DFT results

formula; space group; measured; method; calculated VBM–CBM gap [eV]
SnSeS; #1; SnSeS (alloy, P-3m1): band gap = 1.59 eV (nanostructure, diffuse reflectance); DFT-LDA; 0.5